When Al(OH)2Cl·2H2O [C2/c] is calculated with a hybrid's calculation of manganese's light (HSE06 ΔSCF on r2SCAN+U's structure, scaled to measurement), the Mn⁴⁺ ²E emission energy is 1.74 eV. When pyrochlore Lu2Ti2O7 (ion: Mn4+) is calculated with a hybrid's calculation of manganese's light (HSE06 ΔSCF on r2SCAN+U's structure, scaled to measurement), the Mn⁴⁺ ²E emission energy is 1.86 eV. When ZnInAlO4 [P2/m] is calculated with a hybrid's calculation of manganese's light (HSE06 ΔSCF on r2SCAN+U's structure, scaled to measurement), the Mn⁴⁺ ²E emission energy is 1.94 eV. We ran a hybrid's calculation of manganese's light (HSE06 ΔSCF on r2SCAN+U's structure, scaled to measurement) on NaSr3SbO6 [R-3c] and found that its Mn⁴⁺ ²E emission energy is 1.84 eV.